formula  space group  case  functional  remark  result  measured
CoPd₃S  No. 167  -  GGA-PBEsol  -  shear modulus of elasticity 51 GPa; Young modulus 141 GPa  -
chalcopyrite ZnGeP₂  No. 122  (0 0 1) face  r2SCAN meta-GGA  -  surface energy σ 1.00 J m⁻²  -
grumiplucite (Bi₂HgS₄)  -  -  r2SCAN+rVV10  -  density 6.99 g/cm^3; decomposition energy ΔEd (compound minus competing phases) -12 meV atom⁻¹; E_coh per atom 2.97 eV/atom  density 7 g/cm³ (grumiplucite, calculated from X-ray cell)
Sr₂AlRu₂VO₁₀  No. 5  -  r2SCAN meta-GGA  -  E_f -2.38 eV/atom  -
KBa₅Hf₄OsTcO₁₈  No. 10  -  r2SCAN meta-GGA  -  net spin moment 0.00 μB per atom  -
Li₄InO₂  No. 164  -  r2SCAN meta-GGA  -  average volume per atom 13.0 Å^3/atom  -
Si₂BAs  No. 112  -  HSE06 with spin-orbit coupling  -  computed band gap Eg 0.00 eV  -
Cu₂HfO₃  No. 5  -  r2SCAN meta-GGA  -  average volume per atom 12.0 Å^3/atom  -
Cu3ScO6  Cmmm  -  r2SCAN+U  -  E(trial's own order) − E(lowest order found, collinear or not) 0.0 meV per magnetic atom; stabilisation energy of non-collinear magnetic order at fixed crystal structure 0.0 meV per magnetic atom; energy lowering from the most stable collinear to a non-collinear spin structure 0.0 meV per magnetic atom; energy gain of noncoplanar order over the lowest coplanar or collinear state 0.0 meV per magnetic atom; stabilisation of the most favourable collinear or non-collinear magnetic structure with respect to FM 46 meV per magnetic atom; μ₀M (noncollinearity allowed) 0.00 T  -
MgTa₂Mn  No. 123  no spin  r2SCAN meta-GGA  -  average volume per atom 16.9 Å^3/atom  -
Li₃WO₄(OH)  No. 186  (202̄3) face  r2SCAN meta-GGA  -  surface energy σ 0.42 J m⁻²  -
MgB2O4  C2/c  -  derived from r2SCAN and from diffusion Monte Carlo on cohesion (with LDA's fixed nodes)  -  DMC cohesive energy density 0.807 eV/Å³  -
TiMoAl₂  No. 47  -  r2SCAN meta-GGA  -  net spin moment 0.00 μB per atom  -
TlMgGaF₆  No. 74  -  r2SCAN meta-GGA  -  E_f -3.04 eV/atom  -
Sc₂CrCo₃  No. 194  -  rev-vdW-DF2  -  maximum on-site magnetic moment 0.60 μB; spontaneous magnetization 0.00 T; magnitude of the spin polarisation of the Fermi-level density of states 0.00 %; energy of the lowest non-ferromagnetic order relative to the ferromagnetic state -4 meV per magnetic atom  -
PbFeO(BO₃)  No. 62  -  r2SCAN+U+rVV10  -  density 6.46 g/cm^3; decomposition energy ΔEd (compound minus competing phases) -1 meV atom⁻¹  -
SnPO₃Cl₃  No. 2  -  r2SCAN meta-GGA  -  bulk modulus B 6 GPa  -
Ti₂AuZnSb₃  No. 156  -  r2SCAN+rVV10  -  net spin moment 0.00 μB per atom  -
PaMoO4  I41md  -  r2SCAN meta-GGA  -  net spin moment 0.00 μB per atom  -
MgZn₃S₄  No. 5  -  HSE06 hybrid DFT  -  computed smallest direct band-gap energy Eg,dir 3.20 eV  Zn0.75Mg0.25S (alloy, P63mc): band gap 3.95 eV (film, 300 K, optical transmission)
Sc₆Mn₃Ni₆Ir₂Ga  No. 164  -  r2SCAN meta-GGA  the magnetic order is undecided  net spin moment 0.00 μB per atom  -
InV5O12  C2/c  -  r2SCAN+U  -  maximum on-site magnetic moment 1.47 μB; spontaneous magnetization 0.00 T; energy of the lowest non-ferromagnetic order relative to the ferromagnetic state -3 meV per magnetic atom  -
SrWBS₅  No. 1  -  r2SCAN meta-GGA  -  E_f -1.06 eV/atom  -
Cr2GeO5  C2/c  -  HSE06 hybrid DFT  -  computed smallest direct band-gap energy Eg,dir 4.32 eV; computed band gap with SOC 4.29 eV  -